Calculated properties

GGA-PBE gives a neutral missing Cd atom in Cd2Sn3O8 (space group C2/m, no. 12) (26-atom supercell) an average outward breathing displacement of the defect's nearest neighbours of 0.112 Å and a largest displacement of a host atom of 0.176 Å. GGA-PBE predicts that LiPd5PtCd (space group P4/mmm) has a DOS within ~0.4 eV of EF of 0.789 states/eV per atom. r²SCAN predicts that Hf4Zr2TiIrSi8 (space group Pm, no. 6) has a calculated VBM–CBM gap of 0.00 eV. r2SCAN+D4 predicts that InAlPAs (space group Pmm2) has a calculated maximum gap around the Fermi energy of 1.494 eV and a calculated HOMO-LUMO gap of 1.494 eV. PET-OMat-S (machine-learned potential) predicts that a neutral missing Ag atom in AgAl (space group P-6m2, no. 187) (36-atom simulation cell, Al-rich chemical potentials) has a ΔEf of 0.38 eV. GGA-PBE predicts that a substitutional vanadium impurity at the Hf site (site 2 of 2) in ordered Hf0.75Ti0.25N (space group P-1, no. 2) (+1.5% (010) biaxial strain ({110} of the parent cubic lattice), 1 out of 12 replaced) has a DOS within ~0.4 eV of EF of 0.398 states/eV per atom and a spin polarisation near the Fermi level of 1.39 %. GGA-PBE gives CaAl2Si2-type BaCd2As2 an a-axis lattice constant of 4.584 Å, a unit cell dimension c of 7.763 Å, a density of 6.019 g/cc, a mean distance to the closest neighbouring atom of 2.887 Å and a shortest interatomic distance of 2.773 Å. Measurements on it find a = 4.516 Å (powder, Guinier X-ray diffraction). GGA-PBEsol predicts that the (11-20) surface of PbCdTe2 (space group R-3m) (8.8 Å film) has an EA of 4.25 eV. DFT-LDA gives the (11-20) surface of wurtzite CdSe (space group P63mc) (8.6 Å film) (remark: doubtful: it includes the strain energy of another functional's geometry) a surface energy of 0.39 J m⁻². r2SCAN+D3(BJ) predicts that a 2D sheet of BiSbSeTe2 (space group R3m, no. 160) (2-layer-thick film) (remark: doubtful) has a valence band maximum below the vacuum level of 5.06 eV. r²SCAN predicts that a neutral Li interstitial in ScYSi2O7 (space group C2) (33-atom cell) has a largest displacement of a host atom of 0.355 Å. r²SCAN predicts that a neutral missing O atom (next to 2 Al and 1 Ge) in Ga2Al2GeO8 (space group C2/m, no. 12) (39-atom supercell) has an average outward breathing displacement of the defect's nearest neighbours of 0.019 Å and a largest displacement of a host atom of 0.218 Å. r²SCAN predicts that the (11-20) surface of Li2FCl (space group P3m1) (7.1 Å film) has a surface energy of 0.07 J m⁻². GGA-PBEsol predicts that LiInTe2 (space group P3m1) has a V/N of 32.0 A^3/atom. GGA-PBEsol predicts that a neutral As interstitial in InGa4AlAs6 (space group P3m1) (36-atom cell, from the pure elements) has a ΔEf of 2.35 eV. DFT-LDA predicts that the (100) surface of IrSbS (space group Pmn21) (11.5 Å film) has a mean distance to the closest neighbouring atom of 2.380 Å, a film thickness t from the outermost nuclear positions of 9.777 Å and a shortest interatomic distance of 2.214 Å. GGA-PBEsol predicts that ordered Hf0.75Zr0.25O2 (space group I-42m, no. 121) has a V/N of 10.9 A^3/atom. GGA-PBE gives a (0001)-cut slab of Ga2O3 (approx. thickness 9 Å, Sc instead of the outermost Ga) an EA of 1.39 eV. HSE06@PBE gives a 2D sheet of ordered In0.5Ga0.5S0.25Se0.75 (space group Cm, no. 8) (1 layer thick) (remark: doubtful) a valence band maximum below the vacuum level of 6.61 eV. GGA-PBEsol gives a (110)-oriented TiSnSe4 surface (space group Imma, no. 74) (t_film = 7.8 Å) a mean distance to the closest neighbouring atom of 2.513 Å, a film thickness t from the outermost nuclear positions of 6.014 Å and a shortest interatomic distance of 2.416 Å. DFT-LDA gives a (100)-oriented MoP2 surface (space group C2/m, no. 12) (t_film = 11.2 Å) an E_vac − EF of 4.77 eV. GGA-PBEsol predicts that HfS2 (space group P63mc) has a calculated maximum gap around the Fermi energy of 0.876 eV and a calculated HOMO-LUMO gap of 0.876 eV. In experiments on HfS2 (1T, CdI2-type, P-3m1), the band gap is 1.99 eV (300 K, optical absorption). GGA-PBE gives a neutral Cl-on-Sn antisite in a sheet of CdSnCl6 (32-atom cell) a geometric thickness (center to center of the outermost atoms) of 3.344 Å, an average outward breathing displacement of the defect's nearest neighbours of 0.033 Å and a largest displacement of a host atom of 0.260 Å. GGA-PBEsol gives a (10-10)-oriented ordered Ga0.5In0.5N surface (space group R-3m, no. 166) (t_film = 4.5 Å) a surface energy of 1.62 J m⁻². GGA-PBE predicts that a (010)-oriented ordered W0.5Mo0.5 surface (space group Imma, no. 74) (t_film = 4.4 Å) has an E_vac − EF of 4.63 eV. PBE+D3(BJ) gives a 2D sheet of ReSTe (space group P6_3mc, no. 186) (3-layer-thick film) an energy of cleavage of 0.71 J m⁻². GGA-PBE predicts that a (11-20)-oriented wurtzite CdTe surface (space group P6_3mc, no. 186) (t_film = 11.7 Å) has a surface energy of 0.17 J m⁻². WC gives a (11-20)-oriented CuPt-ordered GaAs0.5Sb0.5 surface (t_film = 10.6 Å) an EA of 4.16 eV. MACE-MPA-0 (machine-learned potential) gives SnCSi22 (space group P1, no. 1) a V/N of 20.1 A^3/atom. LAK predicts that ordered Hf0.5Zr0.5SiSe (space group Imma, no. 74) (remark: doubtful: it includes the strain energy of another functional's geometry) has a mixing energy relative to ZrSiSe and HfSiSe in the P4/nmm structure of 3.385 meV per atom. rSCAN predicts that a 2D sheet of GeSSe (remark: doubtful) has an EA of 5.52 eV. GGA-PBEsol predicts that a (010)-oriented Mg5ZnO6 surface (space group Cmmm, no. 65) (t_film = 12.7 Å) has a surface energy of 0.99 J m⁻².